Computed values

Formula; Symmetry; Case; Theory; Calculated widest gap near the Fermi level [eV]; Calculated gap between filled and empty levels [eV]; measured
monoclinic Ge2N4Si; Cc; neutral antisite silicon on the germanium sublattice (site 2 of 2), simulation box of 28 atoms; LDA; 2.465; 2.465; -
trigonal ordered Si0.5Ge0.5; P3m1; -; PBE; 0.285; 0.285; Si0.5Ge0.5 (alloy, amorphous): optical gap 1.45 eV (film, hydrogenated a-Si,Ge:H, about 50 at.% Ge, glow discharge, Tauc plot)
Mg4Ge4SN7; P1; far pair; PBEsol; 2.194; 0.000; -
orthorhombic ordered Ga0.5Al0.5N; Pmc21; -; revTPSS; 2.946; 2.946; -
β-N2SZr2; -; substitutional fluorine impurity at the sulfur site, site fraction 1/8; LDA; 0.655; 0.000; N2SZr2 (P63/mmc): optical gap 2.9 eV (film, nanostructure, 99 nm, ellipsometry)
monoclinic HfSSe; Pm; neutral antisite selenium on the sulfur sublattice (site 3 of 4), simulation box of 24 atoms; HSE06@PBE; 0.998; 0.998; -
chalcopyrite lithium indium telluride; -; -; r²SCAN; 1.919; 1.919; band gap 1.46 eV (chalcopyrite)
CuAu-I ordered InGaAs2; P-4m2; neutral As vacancy, 32-atom cell; PBE; 0.451; 0.000; undoped Ga0.5In0.5As (alloy, F-43m): band gap 0.75 eV
monoclinic AlAs2Ga4P3; Cm; -; HSE06@PBE; 1.858; 1.858; -
SnSi4C5; Cm; -; LDA; 1.005; 1.005; -
wurtzite ZnS; P63mc; under -0.5% of biaxial strain in the (0001) plane; HSE06; 3.162; 3.162; unstrained ZnS (2H, P63mc): band gap 3.91 eV (2 K, gap at Gamma)
trigonal Se6Sn2Ti; P-3m1; -; r2SCAN+D3(BJ); 0.328; 0.328; -